Calculated properties

Q: What does G0W0 with spin-orbit coupling give for monoclinic NbS<sub>2</sub>Cl<sub>2</sub> in C2/m?
A: The calculated energy gap is 2.72 eV.
Experiment gives it a band gap of 1.89 eV (single crystal, 298 K, indirect, optical absorption).

Task: estimate the HSE06+D3 result for K2SeS4 in C2.
Answer: calculated energy gap 2.58 eV

Q: What does r2SCAN give for W8Co8Si7 in Pm (no spin)?
A: The calculated energy gap is 0.00 eV.

Q: What does r2SCAN give for Bi2MgCdZnBr12 in P312?
A: The calculated energy gap is 3.36 eV.

Task: estimate the G0W0 with spin-orbit coupling result for Be2Si2AsP3 in C2.
Answer: calculated energy gap 1.90 eV

Q: What does HSE06 give for trigonal HgCd<sub>2</sub>ZnO<sub>4</sub> in P3m1?
A: The calculated energy gap is 0.78 eV.

Q: What does r2SCAN give for hexagonal Ti<sub>2</sub>Ta<sub>3</sub>W<sub>2</sub>N<sub>8</sub> in P-6m2?
A: The calculated energy gap is 0.00 eV.

Q: What does HSE06+D3 give for rhombohedral HfSnS<sub>3</sub> in R-3?
A: The calculated energy gap is 0.96 eV.

Task: estimate the r2SCAN result for cubic Sc<sub>3</sub>Pd<sub>4</sub>Sn in Im-3m.
Answer: calculated energy gap 0.00 eV

Task: estimate the DD-RSH-CAM with spin-orbit coupling result for monoclinic HfWSe<sub>4</sub>Cl<sub>2</sub> in C2.
Answer: calculated energy gap 1.33 eV

Q: What does vdW-DF3-opt2 give for TlGeS in P-3m1?
A: The calculated energy gap is 0.00 eV.

Task: estimate the HSE06+D3 result for trigonal Li<sub>2</sub>HfCl<sub>6</sub> (lithium hafnium chloride) in P-31m.
Answer: calculated energy gap 5.07 eV

Task: estimate the HSE06 result for tetragonal Zn<sub>2</sub>SiS<sub>4</sub> in I-42m.
Answer: calculated energy gap 3.99 eV

Q: What does r2SCAN give for cubic Ga<sub>3</sub>AlN<sub>4</sub> in P-43m?
A: The calculated energy gap is 2.82 eV.
In the lab, Al0.25Ga0.75N (alloy) shows an optical gap of 4.2 eV (film, nanostructure, 10 K, approximate absorption edge, waveguide layer in GaN quantum dot heterostructure, photoluminescence excitation).

Task: estimate the HSE06 result for La9Gd3OCl34 in Pm.
Answer: calculated energy gap 5.39 eV

Q: What does an optimally tuned hybrid with spin-orbit coupling give for Zn3Be4O7 in P21?
A: The calculated energy gap is 6.55 eV.

Task: estimate the evGW0 result for half-Heusler ScNiSb in F-43m.
Answer: calculated energy gap 0.81 eV
In experiments on it, the band gap is 0.38 eV (Arrhenius fit of resistivity).

Q: What does r2SCAN give for hexagonal Pd<sub>3</sub>Pt<sub>3</sub>Pb<sub>2</sub>Si in P-62m?
A: The calculated energy gap is 0.00 eV.

Q: What does HSEsol give for orthorhombic SrAl<sub>2</sub>S<sub>4</sub> (strontium thioaluminate) in Cccm?
A: The calculated energy gap is 4.85 eV.

Task: estimate the HSE06 result for tetragonal MgCdSn<sub>2</sub>As<sub>4</sub> in I-4.
Answer: calculated energy gap 0.78 eV

Q: What does HSE06 give for rhombohedral CuZnScO<sub>3</sub> in R3m?
A: The calculated energy gap is 2.98 eV.

Task: estimate the r2SCAN+rVV10 result for hexagonal LiBa<sub>2</sub>BiTe in P6<sub>3</sub>/mmc.
Answer: calculated energy gap 1.09 eV

Task: estimate the r2SCANh result for tetragonal Hf<sub>2</sub>N<sub>2</sub>Po in P4<sub>2</sub>/nmc.
Answer: calculated energy gap 1.39 eV

Q: What does HSE06 give for orthorhombic PtGeO<sub>4</sub> in Cmmm?
A: The calculated energy gap is 1.25 eV.